Formula, Symmetry, System, Method, Result, lab value
Ti2AlC MAX phase, P63/mmc, -, DFT (PBEsol), D_calc 4.104 g cm⁻³; mean NN distance 2.285 Å; lattice constant a 3.038 Å; c lattice constant 13.64 Å; average distance from Al to its 12 nearest neighbors 2.954 Å, "density = 4.1 g/cm³ (211 MAX phase), a = 3.04, c = 13.6 Å (powder, XRD)"
triclinic As2 Co1 Cu1 P2, P-1, "m/n superlattice, m = 2, n = 2", DFT (PBE), D_calc 5.742 g cm⁻³; mean NN distance 2.289 Å; lattice constant a 3.289 Å; lattice parameter b 5.342 Å; c lattice constant 5.814 Å; average distance from As to its 4 nearest neighbors 2.401 Å, -
monoclinic ordered In0.5Al0.25Ga0.25As, Pm, "m/n superlattice, m = 1, n = 1", DFT (PBEsol), D_calc 5.137 g cm⁻³; mean NN distance 2.496 Å; lattice constant a 6.815 Å; lattice parameter b 4.137 Å; c lattice constant 7.177 Å; β (conventional cell) 90.02 °, -
In2AlBN4, P3m1, 2 + 2 superlattice, DFT (PBE), D_calc 5.562 g cm⁻³; mean NN distance 1.841 Å; lattice constant a 3.228 Å; c lattice constant 21.41 Å; average distance from Al to its 4 nearest neighbors 1.936 Å; average distance from B to its 4 nearest neighbors 1.820 Å, -
orthorhombic ordered Ta0.5Nb0.5WCN, Pmm2, "m/n superlattice, m = 3, n = 3", r2SCAN meta-GGA, D_calc 13.50 g cm⁻³; mean NN distance 2.209 Å; lattice constant a 2.859 Å; lattice parameter b 8.806 Å; c lattice constant 10.16 Å; average distance from Ta to its 6 nearest neighbors 2.215 Å, -
Fe2CoNiB4, Pm, 1 + 1 superlattice, DFT (PBE), D_calc 7.170 g cm⁻³; mean NN distance 1.960 Å; lattice constant a 3.976 Å; lattice parameter b 2.984 Å; c lattice constant 5.322 Å; β (conventional cell) 90.92 °, -
tetragonal Ag1 Al2 Cu2 Ni1, P4mm, "m/n superlattice, m = 2, n = 2", DFT (PBE), D_calc 7.123 g cm⁻³; mean NN distance 2.552 Å; lattice constant a 3.026 Å; c lattice constant 17.70 Å; average distance from Ag to its 14 nearest neighbors 2.881 Å; average distance from Ni to its 14 nearest neighbors 2.687 Å, -
orthorhombic Co1 Fe2 Mn1 Ni2 Pd2, Pmmm, "m/n superlattice, m = 1, n = 1", DFT (PBEsol), D_calc 9.591 g cm⁻³; mean NN distance 2.554 Å; lattice constant a 3.609 Å; lattice parameter b 3.621 Å; c lattice constant 7.363 Å; average distance from Co to its 12 nearest neighbors 2.558 Å, -
LiCuClBr, Pm, 2 + 2 superlattice, DFT (PBEsol), D_calc 3.670 g cm⁻³; mean NN distance 2.346 Å; lattice constant a 6.735 Å; lattice parameter b 3.903 Å; c lattice constant 12.79 Å; β (conventional cell) 90.09 °, -
orthorhombic Ni1 Pd1 Si2, Pmn2_1, -, DFT (PBE), D_calc 6.699 g cm⁻³; mean NN distance 2.357 Å; lattice constant a 3.410 Å; lattice parameter b 5.434 Å; c lattice constant 5.921 Å; average distance from Si to its 8 nearest neighbors 2.518 Å, -
orthorhombic ordered Hf0.5Zr0.5VRe, Imm2, "m/n superlattice, m = 1, n = 1", DFT (PBEsol), D_calc 12.59 g cm⁻³; mean NN distance 2.734 Å; lattice constant a 5.176 Å; lattice parameter b 5.191 Å; c lattice constant 7.307 Å; average distance from Hf to its 16 nearest neighbors 3.070 Å, -
hexagonal ordered Nb2Al0.5Ga0.5C, P-6m2, "m/n superlattice, m = 1, n = 1", DFT (PBE), D_calc 7.011 g cm⁻³; mean NN distance 2.352 Å; lattice constant a 3.126 Å; c lattice constant 13.78 Å; average distance from Ga to its 12 nearest neighbors 2.983 Å; average distance from Al to its 12 nearest neighbors 3.002 Å, -
tetragonal Bi1 Ca2, I4/mmm, -, DFT (PBEsol), D_calc 4.984 g cm⁻³; mean NN distance 3.230 Å; lattice constant a 4.785 Å; c lattice constant 16.83 Å; average distance from Ca to its 5 nearest neighbors 3.360 Å, "a = 4.72, c = 16.54 Å (X-ray diffraction)"
InGaAl2P4, P-4m2, 2 + 2 superlattice, DFT (PBE), D_calc 3.399 g cm⁻³; mean NN distance 2.411 Å; lattice constant a 3.968 Å; c lattice constant 22.48 Å; average distance from Ga to its 4 nearest neighbors 2.406 Å; average distance from In to its 4 nearest neighbors 2.543 Å, -
tetragonal C1 Hg1 Mn6 N1 Zn1, P4/mmm, "m/n superlattice, m = 2, n = 2", DFT (PBE), D_calc 8.424 g cm⁻³; mean NN distance 2.111 Å; lattice constant a 3.988 Å; c lattice constant 15.41 Å; average distance from Zn to its 12 nearest neighbors 2.723 Å; average distance from Hg to its 12 nearest neighbors 2.856 Å, -
trigonal Cd1 S1 Se1 Sn1, P3m1, "m/n superlattice, m = 3, n = 3", DFT (PBEsol), D_calc 6.163 g cm⁻³; mean NN distance 2.807 Å; lattice constant a 4.052 Å; c lattice constant 19.45 Å; average distance from S to its 6 nearest neighbors 2.809 Å; average distance from Se to its 6 nearest neighbors 2.887 Å, -
orthorhombic ordered ScTa0.5Nb0.5O4, Cmmm, "m/n superlattice, m = 2, n = 2", DFT (PBE), D_calc 5.595 g cm⁻³; mean NN distance 2.009 Å; lattice constant a 6.714 Å; lattice parameter b 6.930 Å; c lattice constant 12.55 Å; average distance from Nb to its 6 nearest neighbors 2.009 Å, -
trigonal Al1 In2 Sb3, P3m1, -, DFT (PBE), D_calc 5.015 g cm⁻³; mean NN distance 2.781 Å; lattice constant a 4.593 Å; c lattice constant 11.27 Å; average distance from Al to its 4 nearest neighbors 2.754 Å, -
monoclinic ordered Cd0.5Hg0.5S0.5Te0.25Se0.25, Pm, "m/n superlattice, m = 2, n = 2", DFT (PBE), D_calc 6.244 g cm⁻³; mean NN distance 2.640 Å; lattice constant a 8.787 Å; lattice parameter b 4.379 Å; c lattice constant 12.39 Å; β (conventional cell) 90.22 °, -
trigonal ordered Cd0.25Hg0.25Zn0.5Te, P3m1, "m/n superlattice, m = 2, n = 2", DFT (PBEsol), D_calc 6.359 g cm⁻³; mean NN distance 2.683 Å; lattice constant a 4.431 Å; c lattice constant 29.31 Å; average distance from Cd to its 4 nearest neighbors 2.784 Å; average distance from Hg to its 4 nearest neighbors 2.790 Å, -
trigonal ordered Ti2Al0.5Ga0.5C, P-3m1, "m/n superlattice, m = 2, n = 2", DFT (PBEsol), D_calc 4.804 g cm⁻³; mean NN distance 2.278 Å; lattice constant a 3.041 Å; c lattice constant 26.94 Å; average distance from Ga to its 12 nearest neighbors 2.925 Å; average distance from Al to its 12 nearest neighbors 2.956 Å, -
orthorhombic Co1 Fe1 Mn1 Ni1, Pmmn, "m/n superlattice, m = 1, n = 1", DFT (PBE), D_calc 8.192 g cm⁻³; mean NN distance 2.439 Å; lattice constant a 2.893 Å; lattice parameter b 4.030 Å; c lattice constant 7.942 Å; average distance from Co to its 8 nearest neighbors 2.469 Å, -
cubic LaTiO3, Pm-3m, -, DFT (PBE), D_calc 6.305 g cm⁻³; mean NN distance 2.141 Å; lattice constant a 3.954 Å; average distance from Ti to its 6 nearest neighbors 1.977 Å, a = 3.92 Å (diffraction)
hexagonal Au3 Li1, P6_3/mmc, -, DFT (PBEsol), D_calc 15.61 g cm⁻³; mean NN distance 2.764 Å; lattice constant a 5.570 Å; c lattice constant 4.734 Å; average distance from Au to its 12 nearest neighbors 2.825 Å, -